First-principles data

When cubic MnAl (Pm-3m) (+0.5% (110) biaxial strain) is calculated with DFT-PBEsol, the average volume per atom is 12.5 Å³ per atom.

We ran DFT-r2SCAN on monoclinic Y<sub>2</sub>Ag<sub>2</sub>Cd<sub>3</sub> (C2/m) and found that its average volume per atom is 22.6 Å³ per atom.

When cubic Pd<sub>2</sub>AuTl (Fm-3m) is calculated with DFT-PBEsol, the average volume per atom is 16.8 Å³ per atom.

We ran DFT-PBEsol on orthorhombic BaAu (Pnma) (uniaxial strain ∥ [010]: -0.75%) and found that its average volume per atom is 31.7 Å³ per atom. When unstrained BaAu (Pnma) is measured, the volume is 32.83 Å³/atom (diffraction).

When monoclinic C<sub>8</sub>H<sub>18</sub>N<sub>2</sub>O<sub>4</sub> (C2/m) (at a pressure of 6 GPa) is calculated with r²SCAN+D3(BJ), the average volume per atom is 6.5 Å³ per atom. When C8H18N2O4 (C2/m) at ambient pressure is measured, the volume is 8.38 Å³/atom (298 K, diffraction).

We ran optB88-vdW on rhombohedral ordered InP<sub>0.5</sub>As<sub>0.5</sub> (R-3m) and found that its average volume per atom is 28.7 Å³ per atom.

When CdPb4Se5 (I4/mmm) is calculated with DFT-r2SCAN, the average volume per atom is 28.4 Å³ per atom.

When triclinic In<sub>5</sub>SnSb<sub>2</sub>AsTe (P1) (+1% (001) biaxial strain) is calculated with DFT-PBEsol, the average volume per atom is 34.1 Å³ per atom.